Computed values

Task: estimate the PW91 result for anatase-type ZrO$_2$.
Answer: calculated band gap 3.89 eV
Measurements on ZrO2 (P21/c) find a band gap of 5.5 eV.